crystal, symmetry, case, measured, theory, remark, result
wurtzite InSb, P63mc, -0.75% uniaxial strain along [1-100], "InSb (P63mc): a = 4.571, c = 7.522 Å (nanostructure, X-ray diffraction); unstrained InSb (F-43m): density = 5.789 g/cm³ (single crystal, 293 K)", r²SCAN, -, c 7.620 Å; crystal density 5.593 g cm⁻³; mean nearest-neighbor separation 2.829 Å; minimum distance from In to its nearest neighbors 2.829 Å; maximum distance from In to its first-shell neighbors 2.846 Å; average transverse strain 0.204 %
Pb2ZrTiO6, "P4mm, no. 99", uniaxial strain ∥ [100]: +0.75%, -, PBEsol, -, c 8.371 Å; crystal density 8.044 g cm⁻³; mean nearest-neighbor separation 2.063 Å; minimum distance from Zr to its nearest neighbors 1.959 Å; maximum distance from Zr to its first-shell neighbors 2.058 Å; average transverse strain -0.292 %
HT-LiCoO2, -, under biaxial strain of -1.5% in the (11-20) plane, "unstrained LiCoO2 (layered rhombohedral, R-3m): a = 2.817, c = 14.045 Å; unstrained LiCoO2 (α-NaFeO2 type, R-3m): density = 5.06 g/cm³ (theoretical density of the crystal)", PBEsol, -, c 13.59 Å; crystal density 5.265 g cm⁻³; mean nearest-neighbor separation 1.929 Å; minimum distance from Co to its nearest neighbors 1.893 Å; maximum distance from Co to its first-shell neighbors 1.906 Å; out-of-plane strain ε_⊥ for the (11-20) orientation 0.795 %
InGaSb2, "P3m1, no. 156", under biaxial strain of -2% in the (10-10) plane, -, PBEsol, -, c 7.204 Å; crystal density 5.772 g cm⁻³; mean nearest-neighbor separation 2.671 Å; minimum distance from Ga to its nearest neighbors 2.627 Å; maximum distance from Ga to its first-shell neighbors 2.699 Å; out-of-plane strain ε_⊥ for the (10-10) orientation 1.511 %
RuIrNi, I4mm, -, -, PBEsol, doubtful, c 10.76 Å
Bi3SbTe6, "R3m, no. 160", under biaxial strain of +0.5% in the (001) plane, -, PBE+D3(BJ), -, c 60.04 Å; crystal density 7.570 g cm⁻³; mean nearest-neighbor separation 3.088 Å; minimum distance from Sb to its nearest neighbors 3.024 Å; maximum distance from Sb to its first-shell neighbors 3.168 Å; out-of-plane strain ε_⊥ for the (001) orientation -0.522 %
BiSb3Se6, "R3m, no. 160", under biaxial strain of -4.5% in the (0001) plane, -, PBE+D3(BJ), -, c 58.96 Å; crystal density 6.821 g cm⁻³; mean nearest-neighbor separation 2.813 Å; minimum distance from Sb to its nearest neighbors 2.765 Å; maximum distance from Sb to its first-shell neighbors 2.949 Å; out-of-plane strain ε_⊥ for the (0001) orientation 4.761 %
GeSi3, "P3m1, no. 156", under biaxial strain of -1% in the (10-10) plane, -, LDA, -, c 6.286 Å; crystal density 3.259 g cm⁻³; mean nearest-neighbor separation 2.341 Å; minimum distance from Ge to its nearest neighbors 2.354 Å; maximum distance from Ge to its first-shell neighbors 2.377 Å; out-of-plane strain ε_⊥ for the (10-10) orientation 0.510 %
K2PdCl4, "P4/mmm, no. 123", under biaxial strain of +1.2% in the (100) plane, "unstrained K2PdCl4 (H1_5 type, P4/mmm): a = 7.05, c = 4.11 Å; unstrained K2PdCl4 (P4/mmm): density = 2.67 g/cm³ (298 K)", r²SCAN, -, c 4.126 Å; crystal density 2.615 g cm⁻³; mean nearest-neighbor separation 2.585 Å; minimum distance from K to its nearest neighbors 3.241 Å; maximum distance from K to its first-shell neighbors 3.261 Å; out-of-plane strain ε_⊥ for the (100) orientation -0.464 %
TaNb2N3, "P-6m2, no. 187", uniaxial strain ∥ [11-20]: +1%, -, PBEsol, -, c 8.577 Å; crystal density 10.57 g cm⁻³; mean nearest-neighbor separation 2.211 Å; minimum distance from Ta to its nearest neighbors 2.210 Å; maximum distance from Ta to its first-shell neighbors 2.219 Å; average transverse strain -0.227 %
InAuSe, "Cmme, no. 67", -, -, PBE, doubtful, c 6.307 Å
Ta2V3CN4, "P3m1, no. 156", under biaxial strain of +1.2% in the (10-10) plane, -, PBE, -, c 13.90 Å; crystal density 9.735 g cm⁻³; mean nearest-neighbor separation 2.124 Å; minimum distance from V to its nearest neighbors 2.085 Å; maximum distance from V to its first-shell neighbors 2.167 Å; out-of-plane strain ε_⊥ for the (10-10) orientation -0.600 %